PET-OMat-S (machine-learned potential) run on cubic W2CoNi intermetallic (Fm-3m), at 6 GPa finished: average volume per atom = 13.1 A^3/atom
LDA run on hexagonal Zr6BSnSi (P-62m) (remark: doubtful: it includes the strain energy of another functional's geometry) finished: formation enthalpy = -0.58 eV per atom
PBEsol run on orthorhombic KLaZr2O6 (potassium lanthanum zirconium oxide) (Pmm2), at 4 GPa finished: longest center-to-vertex distance in the K coordination polyhedron = 3.520 angstrom, volumetric change = -2.607 %
PBEsol run on trigonal ordered In0.25Ga0.75N (P3m1), -2% uniaxial strain along [0001] finished: strain averaged over the two transverse directions = 0.494 %
SevenNet-l3i5+D3(BJ) (machine-learned potential) run on tetragonal YTaO4 (yttrium tantalate) (P-4m2) finished: formation enthalpy = -3.08 eV per atom; vs experiment: YTaO4 (M' monoclinic, P2/c): formation enthalpy -2067 kJ/mol (powder, 298 K, oxide melt solution calorimetry with literature oxide enthalpies)
PET-OMat-S (machine-learned potential) run on NiSb2Te4, 2D slab, +2% biaxial strain in its plane finished: total energy per atom referenced to zero strain = 5.289 meV/atom, average in-plane stress σ2D (+ tensile, − compressive) = 1.920 N/m
AM05 run on trigonal In3P2As (P3m1) finished: average volume per atom = 26.4 A^3/atom
PBE+D3(BJ) run on monoclinic SnSTe (P2_1/m), +3% biaxial strain in the (010) plane finished: mean density of states in a window of roughly ±0.2 eV centred on EF = 0.267 states/eV per atom, total energy per atom referenced to zero strain = 7.836 meV/atom, mean biaxial stress (tension positive) = 1.585 GPa
GLLB-SC run on monoclinic H2YGaO4 (Pm) finished: electron band mass = 0.43 m₀
PET-MAD-S 1.6+D3(BJ) (machine-learned potential) run on monoclinic W3MoS4Se4 (Pm), +1.5% uniaxial strain along [010] finished: average volume per atom = 19.6 A^3/atom
HSE06 run on zinc-blende SnC (F-43m) finished: computed VBM–CBM gap = 1.47 eV
PBEsol run on tetragonal BaCaPb2O6 (barium calcium lead oxide) (P4/mmm) finished: ρ = 7.477 g/cm3, mean nearest-neighbour distance = 2.283 angstrom, unit cell dimension a = 4.244 angstrom, length of lattice vector c = 8.479 angstrom, Pb-site bond length averaged over the 6 nearest neighbours = 2.122 angstrom
PBEsol run on Sc2InGaS6 (Cm), -2% biaxial strain in the (001) plane finished: longest center-to-vertex distance in the In coordination polyhedron = 2.794 angstrom, εzz (z normal to the (001) plane) = 1.699 %
r²SCAN run on rhombohedral Li4NiHg2Sn intermetallic (R3m), +1.6% uniaxial strain along [0001] finished: unit cell dimension a = 4.472 angstrom, length of lattice vector c = 22.97 angstrom, ρ = 7.594 g/cm3, mean nearest-neighbour distance = 2.651 angstrom, minimum distance from Li to its nearest neighbors = 2.555 angstrom, longest center-to-vertex distance in the Li coordination polyhedron = 3.373 angstrom
PBEsol run on trigonal InAsO4 (indium(III) arsenate) (P3_121) (remark: doubtful) finished: hole effective mass (harmonic mean over directions) = 5.620 m₀
HSE06@PBE run on rutile HfO2 (P42/mnm), at 3 GPa finished: computed smallest valence-to-conduction band gap at the same k-point = 5.779 eV; vs experiment: HfO2 (phase not stated) at ambient pressure: smallest direct gap 5.9 eV